Calculated properties

Within r²SCAN, from the elastic constants, löllingite (As2Fe) is found to have a longitudinal elastic wave velocity of the polycrystalline aggregate of 6.49 km/s, a S-wave velocity VS of the polycrystalline aggregate of 4.09 km/s and an elastic Debye temperature of 539 K. As measured, As2Fe (Pnnm) has a Debye temperature of 510 K (single crystal, calorimetric, specific heat).
K4BeBi2 in R-3m was studied in r²SCAN+rVV10, from the elastic constants, where its longitudinal elastic wave velocity of the polycrystalline aggregate equals 2.50 km/s, its S-wave velocity VS of the polycrystalline aggregate equals 1.26 km/s and its elastic Debye temperature equals 114 K.